Within v2-sregTM, tetragonal CoPt4Fe3 [I4/mmm, No. 139] (remark: not the ground state; doubtful: the cells may be in different spin or electronic states, so their differences needn't come from the stated change) is found to have a magnetic moment per atom of 1.27 Bohr magnetons per atom.
rhombohedral H4MnAs3NS6 [R3, No. 146] ((0001) biaxial strain, ε_∥ = +2.25%, ε_⊥ = 0) was studied in BLYP, where its magnetic moment per atom equals 0.33 Bohr magnetons per atom.
Within HSE06, FePt2Pd6 [C2/m] (+4.5% shear strain between [001] and [010]) is found to have a magnetic moment per atom of 0.73 Bohr magnetons per atom.
cubic MnPtNiAl [F-43m, No. 216] (P = 4 GPa) was studied in r²SCAN, where its magnetic moment per atom equals 1.13 Bohr magnetons per atom.
hexagonal Co3N [P6_322, No. 182] (biaxially strained by -0.8% in the (10-10) plane) was studied in r²SCAN, where its magnetic moment per atom equals 0.92 Bohr magnetons per atom.
Within PBEsol+SOC, tetragonal Np2Rh2Zn [P4/mbm, No. 127] is found to have a magnetic moment per atom of 1.16 Bohr magnetons per atom.
tetragonal CoPt2Ni9 [P4/mmm, No. 123] (uniaxial strain ε = +1.6% along [100]) was studied in r²SCAN, where its magnetic moment per atom equals 0.79 Bohr magnetons per atom.
tetragonal FePdSb [P4/nmm, No. 129] (parallel spins) was studied in r²SCAN, where its magnetic moment per atom equals 0.98 Bohr magnetons per atom.
orthorhombic CaInNiO4 [P2_12_12_1, No. 19] was studied in PBE+U, where its magnetic moment per atom equals 0.00 Bohr magnetons per atom.
orthorhombic Fe3Co [Immm, No. 71] was studied in BEEF-vdW, where its magnetic moment per atom equals 2.35 Bohr magnetons per atom. Measurements on Fe0.75Co0.25 (alloy, Im-3m) find a saturation moment per atom of 2.45 μB (magnetization).
tetragonal FeCoPd6 [P4/mmm, No. 123] (P = 10 GPa) was studied in r²SCAN, where its magnetic moment per atom equals 0.95 Bohr magnetons per atom.
CdI2-type FeBr2 [P-3m1, No. 164] (parallel spins) was studied in rVV10, where its magnetic moment per atom equals 1.33 Bohr magnetons per atom. When FeBr2 (P-3m1) is measured, the saturation moment per atom is 1.416 μB (in a saturating field, 4.2 K, magnetization above the metamagnetic transition at 3.15 T).